Calculated properties

Within PET-OMat-S (machine-learned potential), Ta3Co2Cu (P-3m1, No. 164) is found to have a volume per atom of 14.5 Å³ per atom.
Within HSE06, La2Sc3P4As (Imm2) (+1.6% biaxial strain in the (010) plane) is found to have a volume per atom of 23.3 Å³ per atom.
Within PBEsol+SOC, ordered In0.5Al0.5As0.25Sb0.75 (P3m1, No. 156) is found to have a volume per atom of 30.2 Å³ per atom.
A15 Ta3Au was studied in PBEsol, where its volume per atom equals 17.3 Å³ per atom. Experimentally, it has a volume of 17.78 Å³/atom (diffraction).
ZrSnS4 (P2/m, No. 10) was studied in rev-vdW-DF2, where its volume per atom equals 23.0 Å³ per atom.
Within r2SCAN, In2PAs (P3m1) is found to have a volume per atom of 27.1 Å³ per atom.
Within PBEsol, AgSiAs (R3m, No. 160) is found to have a volume per atom of 22.6 Å³ per atom.
ordered Cd0.6Hg0.4S0.8Te0.2 (Imm2, No. 44) was studied in r2SCAN+D4, where its volume per atom equals 27.1 Å³ per atom.
KRhSe2 (R3m, No. 160) was studied in PBEsol, where its volume per atom equals 22.5 Å³ per atom.
Within r2SCAN, ordered In0.25Ga0.75Sb0.25As0.75 (Pm, No. 6) is found to have a volume per atom of 25.7 Å³ per atom.
Within PET-OMat-S+D3(BJ) (machine-learned potential), SrCa2Cd3Se6 (C2, No. 5) is found to have a volume per atom of 24.9 Å³ per atom.
Within MS0, cubic InN (ε_[111] = +1.2%, uniaxial) is found to have a volume per atom of 15.8 Å³ per atom. As measured, unstrained InN (P63mc) has a volume of 15.39 Å³/atom (diffraction).
CrAl (Pm-3m, No. 221) was studied in r2SCAN (remark: not the ground state), where its volume per atom equals 13.9 Å³ per atom.
Within AM05, ordered ZnS0.25Se0.75 (P-43m, No. 215) is found to have a volume per atom of 22.3 Å³ per atom.
HfPtPdCu (I-4m2) (+2.4% biaxial strain in the (001) plane) was studied in r2SCAN+SOC, where its volume per atom equals 15.6 Å³ per atom.
Within PBEsol, WPt5 (P-62m, No. 189) (4.5 GPa) is found to have a volume per atom of 14.8 Å³ per atom.
LiH2I (Pmmn) was studied in rVV10, where its volume per atom equals 20.2 Å³ per atom.
TiAs (P63/mmc) was studied in r2SCAN, where its volume per atom equals 17.3 Å³ per atom.
Mg2NCl (R-3m) was studied in PET-OMat-S+D3(BJ) (machine-learned potential), where its volume per atom equals 13.7 Å³ per atom.
GaTaO4 (Cmmm) (+3% uniaxial strain along [100]) was studied in PET-MAD-S 1.6 (machine-learned potential), where its volume per atom equals 11.1 Å³ per atom.
Fe6ZnSi (P4/mmm, No. 123) was studied in PET-OMat-S (machine-learned potential), where its volume per atom equals 11.4 Å³ per atom.
Within PBEsol, Al3PAs2 (Imm2, No. 44) ((001)-plane biaxial strain: -1.5%) is found to have a volume per atom of 21.8 Å³ per atom.
Within HSE06, Cd4ZnSe2Te3 (Imm2) is found to have a volume per atom of 31.4 Å³ per atom.
hexagonal NbB2 was studied in WC, where its volume per atom equals 9.2 Å³ per atom.